DFT results

[DFT (r2SCAN)] BaPt3 (space group R-3m): density of states within about 0.2 eV of the Fermi level = 0.503 states/eV per atom
[DFT (LDA)] Nb2CuAl3 (space group P6_3/mmc) (remark: doubtful: it includes the strain energy of another functional's geometry): formation energy = -0.40 eV per atom
[DFT-PBEsol] Mn2Co2SiGe(11-20) slab (space group P-6m2), 7.9 Å film: net magnetic moment = 1.03 μB per atom
[DFT-PBEsol] americium oxybromide (space group P4/nmm), V_Am^0, 24-atom cell (remark: doubtful): density of states within about 0.4 eV of the Fermi level = 1.281 states/eV per atom, spin polarisation near the Fermi level = 100 %
[DFT (r2SCAN)] NiVO4 (space group Imma), Sn substituting for V, 1 in 6: lattice constant a = 5.771 Å, lattice constant b = 6.183 Å, lattice constant c = 6.537 Å, mean distance from the doped site to its 6 nearest neighbours = 2.035 Å, change in volume per atom = -0.449 %
[optB88-vdW] Ti3CuZn2 (space group P4/mmm): density of states within about 0.4 eV of the Fermi level = 1.152 states/eV per atom
[DFT (r2SCAN)] In6Ga (space group C2/m), neutral In-on-Ga antisite, 28-atom cell, In-rich: formation energy = 0.10 eV
[hybrid DFT (HSE06)] Sc2NbPt9 (space group P4/mmm), Ir_Pt (site 2 of 4), 1 in 18: density of states within about 0.4 eV of the Fermi level = 0.333 states/eV per atom
[hybrid DFT (HSE06)] Chevrel-phase Mo6BiSe8, Ti_Mo, 1 in 12 (remark: doubtful: the cells may differ in a second way, such as a distortion that only some of them made, so their differences needn't come from the stated change): density of states within about 0.4 eV of the Fermi level = 0.114 states/eV per atom
[r2SCAN-L] LiPdH(110) slab (space group P4/mmm), 21.4 Å film: density of states within about 0.2 eV of the Fermi level = 0.137 states/eV per atom
[hybrid DFT (HSE06)] Ta3Nb5(110) slab (space group P4/mmm), 4.6 Å film (remark: doubtful: it includes the strain energy of another functional's geometry): surface energy = 2.35 J/m²
[DFT (r2SCAN)] BaNi2Ga2 (space group I4/mmm), V_Ni^0, 25-atom cell: mean outward shift of the defect site's first shell of neighbours = 0.241 Å, largest shift of a host atom = 0.713 Å
[LDA+U] LiMnF4(010) slab (space group P2_1/c), 4.6 Å film (remark: doubtful: it includes the strain energy of another functional's geometry): surface energy = 0.62 J/m²
[DFT-PBEsol] δ-vanadium nitride: volume = 8.4 Å³ per atom [experimental value: volume = 8.77 Å³/atom (diffraction)]
[PET-MAD-S 1.6+D3(BJ) (machine-learned potential)] KNa4I5 (space group I4/mmm) (remark: without LO-TO splitting): highest zone-center phonon frequency = 172 cm⁻¹
[DFT (r2SCAN)] La2Cu2O5(100) slab (space group Pbam), 5.4 Å film: density of states within about 0.2 eV of the Fermi level = 0.482 states/eV per atom